DFT results

We ran HSE06 hybrid DFT on FeCu12In3 intermetallic (P4/mmm, no. 123) (remark: doubtful: it includes the strain energy of another functional's geometry) and found that its ΔEf is 0.02 eV per atom.

We ran HSE06 hybrid DFT on Ag8In2SnPbSb4 (Cmmm) and found that its ΔEf is 0.16 eV per atom.

We ran r2SCAN meta-GGA on ordered Hf0.5Ti1.5SiC3 (P3m1, no. 156) (remark: doubtful: it includes the strain energy of another functional's geometry) and found that its ΔEf is -0.27 eV per atom.

When Ti2PSe2 (R-3m, no. 166) is calculated with r2SCAN+D3(BJ) (remark: doubtful: it includes the strain energy of another functional's geometry), the ΔEf is -1.31 eV per atom.

We ran HSE06 hybrid DFT on Sc3Zr3VBi2 intermetallic (P-62m, no. 189) and found that its ΔEf is -0.32 eV per atom.

When ordered Sn0.375Ge0.375Si0.25 (R3m, no. 160) is calculated with BEEF-vdW (remark: doubtful: it includes the strain energy of another functional's geometry), the ΔEf is 0.17 eV per atom.

When Ti3Ni13 intermetallic (P-6m2, no. 187) is calculated with MACE-MPA-0 (machine-learned potential), the ΔEf is -0.33 eV per atom.

We ran HSE06 hybrid DFT on Ge5SSe4 (I4/m) (remark: doubtful: it includes the strain energy of another functional's geometry) and found that its ΔEf is -0.13 eV per atom.

When Li2SrGeS3Se (Cm, no. 8) is calculated with PET-OMat-S (machine-learned potential), the ΔEf is -1.22 eV per atom.

When RbLiSnF6 (P312) is calculated with DFT (PBEsol), the ΔEf is -2.76 eV per atom.

When ordered Ta0.5Nb0.5N (P-3m1, no. 164) is calculated with r2SCAN meta-GGA, the ΔEf is -1.13 eV per atom.

We ran r2SCAN meta-GGA on RbIBr (Cm) and found that its ΔEf is -1.39 eV per atom.

When ZnSiCl6 (R-3, no. 148) is calculated with r2SCAN meta-GGA, the ΔEf is -1.11 eV per atom.

When Pb5Se5S (C2/m, no. 12) is calculated with DFT (PBEsol), the ΔEf is -0.38 eV per atom.

In experiments on AuSn (P63/mmc), the formation enthalpy is -30.5 kJ/mol (at 273 K, by metal solution calorimetry). When AuSn intermetallic (P2_1/m, no. 11) is calculated with DFT (PBEsol), the ΔEf is -0.19 eV per atom.

We ran HSE06 hybrid DFT on ScVSb (scandium vanadium antimonide) (I4/mmm, no. 139) and found that its ΔEf is -0.65 eV per atom.

When Pb3HgSe2Te2 (Amm2) is calculated with AM05 (remark: doubtful: it includes the strain energy of another functional's geometry), the ΔEf is -0.39 eV per atom.

When W2PdPtNi2 intermetallic (P4mm, no. 99) is calculated with RPA@PBEsol (remark: doubtful: it includes the strain energy of another functional's geometry), the ΔEf is -0.02 eV per atom.

We ran DFT (PBEsol) on ordered In0.5Ga0.5P0.5Sb0.5 (P-4m2, no. 115) and found that its ΔEf is -0.12 eV per atom.

When Cd2Zr3O8 (cadmium zirconium oxide) (C2/m, no. 12) is calculated with r2SCAN meta-GGA, the ΔEf is -2.91 eV per atom.

We ran DFT (PBEsol) on Ba2SrSb2 (barium strontium antimonide) (P-3m1, no. 164) and found that its ΔEf is -1.01 eV per atom.

We ran r2SCAN meta-GGA on LaAg2BiO2Se2 (P4mm, no. 99) and found that its ΔEf is -1.46 eV per atom.

We ran r2SCAN meta-GGA on CrNi2Al intermetallic (Pm-3m, no. 221) (remark: not the ground state; doubtful: it includes the strain energy of another functional's geometry) and found that its ΔEf is -0.26 eV per atom.

When EuMg5 intermetallic (F-43m, no. 216) is calculated with MACE-MPA-0 (machine-learned potential), the ΔEf is -0.02 eV per atom.